Simulation summary

formula  symmetry  case  functional  remark  heat of formation [eV/atom]  observed
LiZnVO4 (lithium zinc vanadate)  No. 91  -  PBE+U  -  -2.24  -
InBN2  No. 160  -  DFT-PBEsol  -  0.05  -
AuAlSSe  Cc  -  DFT-PBEsol  -  -0.57  -
CsPt2S3  No. 166  -  DFT (LDA)  doubtful: it includes the strain energy of another functional's geometry  -0.81  -
CuGeO2  No. 129  -  rev-vdW-DF2  -  -0.88  -
parascandolaite (potassium magnesium fluoride)  -  -  LAK  -  -3.69  -
PbZnTe2  No. 166  -  PET-OMat-S (machine-learned potential)  -  -0.28  -
HfTa2NbC4  No. 160  -  DFT-PBEsol  -  -0.77  -
LaYGa2O6  No. 164  -  DFT-PBE  -  -2.65  -
ordered Mn3Sn0.5Ge0.5C  No. 123  -  DFT-PBE  doubtful: it includes the strain energy of another functional's geometry  -0.02  -
V3Pd20B6  No. 225  -  DFT-PBE  -  -0.21  -
Na2NiO2  No. 36  -  DFT-r2SCAN  doubtful: it includes the strain energy of another functional's geometry  -1.42  -
ZrTe2 (zirconium ditelluride)  No. 164  -  DFT-PBE  doubtful: it includes the strain energy of another functional's geometry  -0.88  formation enthalpy -294.1 kJ/mol, or -1.016 eV/atom (powder, 298.15 K, fluorine combustion calorimetry)
SrRuO3 (SRO)  No. 74  -  MACE-MPA-0 (machine-learned potential)  -  -1.92  -
CsV2P2  No. 139  -  DFT-PBE  -  -0.53  -
Y2O2Se  I4/mmm  -  PW91  doubtful: it includes the strain energy of another functional's geometry  -3.15  -
Hf2CN  No. 123  -  DFT (LDA)  -  -1.62  -
HfNbAs4  No. 8  -  MS2  doubtful: it includes the strain energy of another functional's geometry  -0.65  -
IrAl3  Pm-3m  -  DFT-PBEsol  -  -0.46  -
MoReSe4  Cm  -  PBE+D3(BJ)  -  -0.40  -
Y2CdSe4  No. 156  ordered, space group P3m1, 75% unlike pairs  DFT-PBEsol  -  -1.18  -
GaNbS4  No. 10  -  PET-OMAD-S+D3(BJ) (machine-learned potential)  -  -0.82  -
ordered AlAs0.5Sb0.5  No. 156  -  DFT-PBEsol  -  -0.24  -
Al4NP2As  No. 160  -  DFT-PBEsol  -  -0.50  -